DFT-PBE gives Cd2Zn3Se4Te (Imm2) a longest distance from Cd to its first shell of neighbours of 2.813 Å.
DFT-PBE predicts that Pb2HfTiO6 (Fm-3m) has a volume of 13.3 Å³ per atom.
PBE+SOC gives RbPbBr2I (P4/mmm) a formation energy of -1.19 eV per atom.
DFT (r2SCAN) predicts that a two-dimensional structure of ZrSnS4 (uniaxial strain εyy = +2.4%, y in-plane and ⊥ shortest lattice vector) has an energy relative to the unstrained cell of 4.101 meV/atom and a uniaxial stress, positive in tension of 1.415 N/m.
DFT-PBE gives a two-dimensional structure of NbOBrI an ionization energy of 5.33 eV.
MACE-MPA-0 (machine-learned potential) gives Sr2SbNbO6 (Pmm2) (remark: without LO-TO splitting) a highest zone-center phonon of 791 cm⁻¹.
DFT-PBEsol predicts that Ca3NiReSe7 (I4mm) has a volume of 22.7 Å³ per atom.
PBE+U predicts that Ca2MnGeO5 (Cm) has a magnetic moment of 0.18 μB per atom.
RPBE gives In3ScO6 (R3) (remark: doubtful: it includes the strain energy of another functional's geometry) a formation energy of -1.97 eV per atom.
DFT-PBEsol gives HfZrTa3NbC6 (Cm) (uniaxial strain ∥ [001]: +1.5%) a density of states within about 0.4 eV of the Fermi level of 0.302 states/eV per atom, an energy relative to the unstrained cell of 3.697 meV/atom and a uniaxial stress, positive in tension of 7.130 GPa.
PBE+D3(BJ) predicts that HfSSe (R3m) has a formation energy of -1.33 eV per atom.
DFT-PBE predicts that CdZn2Te3 (P3m1) (-1% uniaxial strain along [1-100]) has a lowest optical phonon at the zone centre (negative if imaginary) of 30.79 cm⁻¹.
DFT (r2SCAN) gives Ti3Nb3C4 (P-3m1) a density of states within about 0.2 eV of the Fermi level of 0.433 states/eV per atom.
PET-MAD-S 1.6 (machine-learned potential) gives Cd4SSe2Te (Pm) (under biaxial strain of +2% in the (001) plane) an energy relative to the unstrained cell of 4.779 meV/atom and a mean in-plane stress, positive in tension of 1.307 GPa.
DFT (LDA) predicts that ordered Hf0.5Zr0.5O2 (Pc) (under biaxial strain of +0.75% in the (010) plane) has a theoretical smallest direct gap of 4.048 eV.
hybrid DFT (HSE06) predicts that wurtzite aluminum nitride (P6_3mc) (+1.2% [0001]/[1-100] shear strain) has a theoretical smallest direct gap of 5.388 eV. In the lab, unstrained AlN (2H, P63mc) shows a band gap of 6.2 eV (300 K).
DFT-PBEsol gives B2 RuTa (remark: without LO-TO splitting) a highest zone-center phonon of 143 cm⁻¹.
DFT (r2SCAN) predicts that 4H-silicon carbide (under biaxial strain of -0.8% in the (0001) plane) has an energy relative to the unstrained cell of 2.689 meV/atom and a mean in-plane stress, positive in tension of -5.197 GPa.
rev-vdW-DF2 predicts that Mo4SSe7 (P3m1) (+2% biaxial strain in the (0001) plane) has a volume of 20.8 Å³ per atom.
DFT-PBEsol gives SnSi3 (P3m1) (on the lattice of GeSi3) a mean distance to the nearest neighbour of 2.329 Å and a mean distance from the Sn site to its 4 nearest neighbours of 2.455 Å.
PW91 gives BaCaHfTiO6 (I-4) a theoretical smallest direct gap of 2.852 eV.
MACE-MPA-0 (machine-learned potential) gives TiFeO3 (R3c) a volume of 11.0 Å³ per atom. Experiment gives TiFeO3 (R-3) a volume of 10.53 Å³/atom (diffraction).
PBE0@PBE gives ordered InP0.6As0.4 (Cm) a theoretical band gap of 1.38 eV. Experiment gives InP0.6As0.4 (alloy, F-43m) a band gap of 0.93 eV (film, 4 K, photoluminescence).
DFT (r2SCAN) predicts that Cr4Cu3O8 (P-1) has a largest spin moment on one atom of 3.510 μB.
TPSS gives hexagonal close-packed iridium (under biaxial strain of -3% in the (0001) plane) a density of states within about 0.2 eV of the Fermi level of 1.130 states/eV per atom, a mean Fermi velocity of 5.815 10⁵ m/s, an energy relative to the unstrained cell of 58.16 meV/atom and a mean in-plane stress, positive in tension of -23.95 GPa.
DFT-PBEsol gives CuPt-ordered InGaSb2 (R3m) a density of 5.628 g/cm³, a mean distance to the nearest neighbour of 2.693 Å, a lattice constant a of 4.465 Å, a lattice constant c of 21.95 Å and a shortest distance from Ga to another atom of 2.646 Å.
DFT-PBE predicts that W3Cr3Ga2 (Pmm2) has a theoretical band gap of 0.00 eV.
rev-vdW-DF2 gives CH (P-3m1) a bulk modulus of 81 GPa.
rev-vdW-DF2 predicts that SiSbCl (P3m1) has a density of 4.049 g/cm³, a mean distance to the nearest neighbour of 2.716 Å, a lattice constant a of 3.984 Å, a lattice constant c of 5.529 Å and a mean distance from the Cl site to its 3 nearest neighbours of 2.958 Å.
optB88-vdW gives InSbSe2Te (R3m) a theoretical smallest direct gap of 0.366 eV.
DFT-PBE predicts that lithium tetrafluoroaluminate (R-3m) (pressurized to 2.5 GPa) has a lattice constant a of 3.556 Å, a lattice constant c of 15.73 Å, a density of 3.180 g/cm³, a mean distance to the nearest neighbour of 1.945 Å and a mean distance from the Al site to its 8 nearest neighbours of 2.012 Å.
DFT-PBEsol predicts that Ga4NPAs2 (P-42m) has a lattice constant a of 5.305 Å, a lattice constant c of 5.332 Å, a density of 5.241 g/cm³ and a mean distance to the nearest neighbour of 2.184 Å.